{"formula": "AlB2-type niobium diboride", "sg": "P6/mmm, hexagonal", "xc": "PBEsol", "remark": "without LO-TO splitting", "highest-frequency Γ mode without LO–TO splitting [1/cm]": 809}
{"formula": "TiNbCP", "sg": "R3m", "xc": "PET-OMat-S (machine-learned potential)", "arithmetic mean of the Voigt and Reuss shear moduli [GPa]": 112.3, "Young's modulus E in the Hill approximation [GPa]": 281.8, "elastic constant C11 [GPa]": 330.6, "elastic constant C12 [GPa]": 106.4, "elastic constant C13 [GPa]": 132.3, "elastic constant C33 [GPa]": 321.5}
{"formula": "monoclinic AlB7N8", "sg": "Cm, monoclinic", "case": "at p = 1 GPa", "xc": "GLLB-SC", "electron effective mass m* [m_e]": 1.73}
{"formula": "cubic NaLaSn2O6", "sg": "Fm-3m, cubic", "xc": "PBE", "a-axis length [Å]": 8.146, "volumetric mass density [g/cm^3]": 6.087, "⟨dNN⟩ [Å]": 2.205}
{"formula": "rhombohedral ordered Mg0.5Zn0.5O", "sg": "R-3m, rhombohedral", "xc": "PBE", "lowest optical-branch frequency at the BZ center (negative for an imaginary mode) [1/cm]": 153.8}
{"formula": "hexagonal GaAl2N3", "sg": "P63mc, hexagonal", "observed": "GaAl2N3 (alloy, P63mc): band gap = 4.87 eV (film, optical transmittance and reflectance)", "xc": "HSE06@PBE", "calculated VBM–CBM gap [eV]": 4.6}
{"formula": "monoclinic ordered Si0.5Ge2.5N4", "sg": "Pm, monoclinic", "xc": "PET-MAD-S 1.6 (machine-learned potential)", "atomic volume [Å³/atom]": 12}
{"formula": "HfZrV2S8", "sg": "P2/m", "case": "spins alternating (001) planes", "xc": "PBE+D3(BJ)", "a-axis length [Å]": 5.926, "cell parameter along the b axis [Å]": 3.412, "c [Å]": 11.18, "volumetric mass density [g/cm^3]": 4.614, "⟨dNN⟩ [Å]": 2.412}
{"formula": "KBiZr2O6", "sg": "P4/mmm", "xc": "PW91", "calculated VBM–CBM gap [eV]": 2.0}
{"formula": "α-cesium lead iodide", "case": "at p = 3 GPa", "xc": "GW (G₀W₀@PBE)", "calculated VBM–CBM gap [eV]": 1.7}
{"formula": "triclinic YIn2Ga9N12", "sg": "P1, triclinic", "case": "(010) biaxial strain, ε = +3%", "xc": "HSE06@PBE", "calculated VBM–CBM gap [eV]": 1.9}
{"formula": "monoclinic ordered Sn0.5Ge2.5N4", "sg": "Pm, monoclinic", "case": "-3.6% biaxial strain in (001), no Poisson relaxation", "xc": "HSEsol", "calculated VBM–CBM gap [eV]": 3.3}
{"formula": "monoclinic BaPbZr2O6", "sg": "Pm, monoclinic", "xc": "revTPSS", "directional harmonic mean hole mass ⟨1/mh*⟩⁻¹ [m_e]": 0.663}
{"formula": "rhombohedral ordered ZnSe0.5Te0.5", "sg": "R3m, rhombohedral", "case": "[0001] axis strained uniaxially by +1%", "xc": "Stillinger-Weber (force field)", "lowest optical-branch frequency at the BZ center (negative for an imaginary mode) [1/cm]": 76.03}
{"formula": "BaSr2Zn3O6", "sg": "C2", "xc": "LAK", "calculated Eg (direct) [eV]": 3.039}
{"formula": "tetragonal Ba2SnTiO6", "sg": "P4mm, tetragonal", "xc": "rSCAN", "remark": "doubtful: it includes the strain energy of another functional's geometry", "total energy with respect to the P4/mmm structure [meV/atom]": -9.64}
{"formula": "Hg6SSe5", "sg": "Cm", "xc": "PBE", "remark": "doubtful", "formation energy per atom [eV/atom]": -0.2}
{"formula": "tetragonal CsLuSn2O6", "sg": "I-42m, tetragonal", "xc": "PBE", "calculated Eg (direct) [eV]": 0.308}
{"formula": "SiC", "sg": "R-3m", "observed": "SiC (R3m): volume = 10.36 Å³/atom (diffraction)", "xc": "PBEsol", "atomic volume [Å³/atom]": 11}
{"formula": "trigonal lutetium scandate (LuScO3)", "sg": "P3m1, trigonal", "xc": "WC", "formation energy per atom [eV/atom]": -3.5}
{"formula": "orthorhombic Cu2CdSnTe2S2", "sg": "Fmm2, orthorhombic", "case": "(001) biaxial strain, ε = +2%", "xc": "r2SCAN", "strain energy per atom [meV/atom]": 3.943, "mean in-plane stress (negative in compression) [GPa]": 1.219}
{"formula": "trigonal ordered Ge0.25Si0.75O2", "sg": "P3, trigonal", "xc": "PBEsol", "a-axis length [Å]": 5.083, "c [Å]": 8.753, "volumetric mass density [g/cm^3]": 2.416, "⟨dNN⟩ [Å]": 1.626}
{"formula": "tetragonal Nb2W3", "sg": "I4/mmm, tetragonal", "xc": "PBEsol", "atomic volume [Å³/atom]": 16}
{"formula": "rhombohedral In3Al2NSb4", "sg": "R3m, rhombohedral", "xc": "PET-MAD-S 1.6 (machine-learned potential)", "remark": "without LO-TO splitting", "highest-frequency Γ mode without LO–TO splitting [1/cm]": 535}
{"formula": "orthorhombic CdZnMn4O8", "sg": "F222, orthorhombic", "xc": "LAK", "maximum site-projected spin moment [μB]": 3.676}
{"formula": "rhombohedral ordered GaP0.8As0.2", "sg": "R3m, rhombohedral", "case": "[1-100] axis strained uniaxially by +1.6%", "xc": "SevenNet-l3i5 (machine-learned potential)", "atomic volume [Å³/atom]": 22}
{"formula": "monoclinic TaVSe5", "sg": "Pm, monoclinic", "case": "(001) biaxial strain, ε = -1%", "xc": "LDA", "remark": "doubtful: the gap is so narrow that the bands may be inverted", "electron effective mass m* [m_e]": 1.44}
{"formula": "hexagonal TaMoSe4", "sg": "P-6m2, hexagonal", "case": "uniaxially strained by +2.4% along [1-100], zero transverse strain", "xc": "PBE+D3(BJ)", "⟨dNN⟩ [Å]": 2.564, "d_min(Se–first shell) [Å]": 2.545, "longest Se–neighbour distance in the first coordination sphere [Å]": 2.599}
{"formula": "tetragonal lithium monoarsenide (LiAs)", "sg": "P4/mmm, tetragonal", "observed": "LiAs (P21/c): volume = 18.01 Å³/atom (diffraction)", "xc": "WC", "atomic volume [Å³/atom]": 16}
{"formula": "rhombohedral CdBe3SSe3", "sg": "R3m, rhombohedral", "xc": "PET-OMAD-S (machine-learned potential)", "lowest optical-branch frequency at the BZ center (negative for an imaginary mode) [1/cm]": 81.38}
{"formula": "rhombohedral Dy4Cr3Si6", "sg": "R-3m, rhombohedral", "xc": "PBE", "a-axis length [Å]": 6.738, "c [Å]": 21.91}
{"formula": "monoclinic SnSSe", "sg": "Cm, monoclinic", "xc": "SevenNet-l3i5+D3(BJ) (machine-learned potential)", "energy relative to the Cm ordering with 50% unlike pairs [meV/atom]": 3.341}